| Formula | Space group | Method | Calculated electronic band gap [eV] | lab value |
|---|---|---|---|---|
| mercury indium selenide | P-42m, No. 111 | HSE06 | 1.5 | HgIn2Se4 (I-4): band gap = 1.58 eV (experimental column of Table 2) |
| Cs3Sb2I9 | P-3m1 | r2SCAN+rVV10 | 1.5 | band gap = 2.05 eV (layered perovskite) |
| HfPd3 | Pm-3m, No. 221 | r2SCAN | 0.0 | - |
| scheelite-type lithium scandium tetrafluoride | - | r2SCAN | 7.0 | - |